r²SCAN gives GeRhY2 (P21/m, monoclinic) an absorption cross section per unit volume of a small sphere in water from 400 to 700 nm of 19 μm²/μm³ and an absorption cross section per unit volume of a small sphere in water from 700 to 1350 nm of 5.9 μm²/μm³.
HSE gives CsMo2NdO8 (P-3m1, trigonal) (remark: 4f levels left out) a theoretical minimum direct energy gap of 5.60 eV.
r²SCAN gives PtSiTb (Pnma, orthorhombic) a reflectivity at 450 nm of 40 %, a reflectivity at 550 nm of 45 %, a reflectivity at 633 nm of 47 % and a reflectivity at 650 nm of 47 %.
r²SCAN+rVV10 gives Ag8GeTe6 (P1, triclinic) a ΔE_hull of 14 meV per atom, a crystal binding energy relative to isolated atoms of 3.02 eV/atom, a mass per unit volume of 7.28 g/cm³ and a spin-orbit-corrected formation energy per atom of -0.055 eV/atom. In the lab, Ag8GeTe6 (F-43m) shows a formation enthalpy of -217.5 kJ/mol (EMF with solid Ag+ electrolyte). In the lab, Ag8GeTe6 (γ, cubic, F-43m) shows a density of 7.304 g/cm³ (X-ray density).
r²SCAN gives NiPt2 (C2/m, monoclinic) an electronic density of states N(EF) with SO coupling of 0.80 per eV per atom and an atomization energy per atom with SOC of 5.03 eV/atom.
r²SCAN predicts that CuPt6Rh2 (C2/m, monoclinic) has an average Rh Bader charge of 0.24 e, an average Pt Bader charge of -0.15 e and an average Cu Bader charge of 0.42 e.
r²SCAN+rVV10 predicts that Gd[B(OH)4](SO4)·2H2O (P21/m, monoclinic) has a saturation magnetic polarisation Js of 0.43 T.
r²SCAN shifted to the HSE06 gap predicts that Mg3Nb2O8 (Cmce, orthorhombic) has a photon energy hν at the 1 per micron onset of direct absorption of 6.30 eV, a theoretical excess of the optical onset over the energy gap of 0.19 eV, a photon energy hν at the 10 per micron onset of direct absorption of 6.43 eV, an optical absorption coefficient for vertical transitions at a wavelength of 589 nm of 0.00 per μm and a limiting efficiency of a 0.5-micrometre-thick solar cell based on the direct absorption spectrum of 0.0 %.
r²SCAN predicts that Y3S4 (I4/mmm) has an interband imaginary permittivity ε″ at 3 eV of 2.3 and an interband imaginary permittivity ε″ at 5 eV of 5.3.
r²SCAN with spin–orbit coupling predicts that CaLiO4V (Cmcm, orthorhombic) has a r²SCAN bandgap including SOC of 3.98 eV.
HSE gives PdRuSn2Ta2 (I-42d, tetragonal) a theoretical energy band gap of 1.1 eV.
r²SCAN+U shifted to the HSE06 gap gives F6NaScV (P42nm, tetragonal) a n(0) of 1.49, a clamped-ion dielectric permittivity ε(∞) of 2.21, an index of refraction at 589 nm of 1.50, a long-wavelength birefringence of 0.016, an optical birefringence at 589 nm of 0.013 and an Abbe number Vd of 38.
r²SCAN predicts that HfAu8Zn2 (C2/m) has an atomic volume of 17 Å³/atom.
r²SCAN predicts that Al2Gd2O7Sr (I4/mmm, tetragonal) has a C11 of 318 GPa, a C12 of 106 GPa, a C13 of 139 GPa, a C33 of 291 GPa, a C44 of 133 GPa and a C66 of 141 GPa.
r²SCAN predicts that Nd6O12W (R-3, rhombohedral) has a formation energy of -3.4 eV/atom. Measurements on Nd6O12W (phase not stated) find a formation enthalpy of -6466 kJ/mol.
r²SCAN+rVV10 gives ZnSn2F6 (C2/m) a hole band mass in a direction inclined at 2° to [001] of 3.2 m0, an effective mass of holes at 2° to the bc-plane normal of 5.4 m0 and an effective hole mass parallel to b of 7.6 m0.
r²SCAN gives CaInPtSn (Amm2, orthorhombic) a bulk modulus of 77 GPa.
r²SCAN gives N4SiSnZn2 (I-4, tetragonal) an average Zn Bader charge of 1.11 e, an average Sn Bader charge of 2.04 e, an average Si Bader charge of 3.15 e and an average N Bader charge of -1.85 e.
r²SCAN predicts that AgAl3Ge2Y3 (P-62m, hexagonal) has a NN Ag–Al separation of 2.71 Å, a NN Al–Ge separation of 2.75 Å and a NN Y–Ag separation of 2.92 Å.
r²SCAN+rVV10 predicts that GaLaSe2 (P21/m, monoclinic) has a Se 4p orbital occupancy per atom of 4.5 and a Se 4p-band center vs. VBM (occupied states) of -2.95 eV.
r²SCAN predicts that CaGaLaPd (Amm2, orthorhombic) has a NN Pd–Ga separation of 2.70 Å, a NN Ca–Ga separation of 3.10 Å and a NN La–Pd separation of 3.12 Å.
r²SCAN gives AgAu6 (P4/mmm, tetragonal) an interband imaginary permittivity ε″ at 3 eV of 7.9 and an interband imaginary permittivity ε″ at 5 eV of 4.8.
r²SCAN predicts that Nb4InB2S (P-6m2) has an absorption cross section per unit volume of a small sphere in water from 400 to 700 nm of 11 μm²/μm³ and an absorption cross section per unit volume of a small sphere in water from 700 to 1350 nm of 5.0 μm²/μm³.
r²SCAN+rVV10 predicts that LaNa3Se6Sm2 (C2/m, monoclinic) has a conduction-band density-of-states effective mass of 1.3 m0, a 300 K effective density of conduction-band states NC of 3.5e+19 per cm³, a splitting between the lowest and second-lowest conduction bands of 0.37 eV, an effective mass of a hole (m*h) of 1.2 m0, a density-of-states mass md* for holes of 3.6 m0 and an effective density of states at the valence band edge at 300 K of 1.7e+20 per cm³.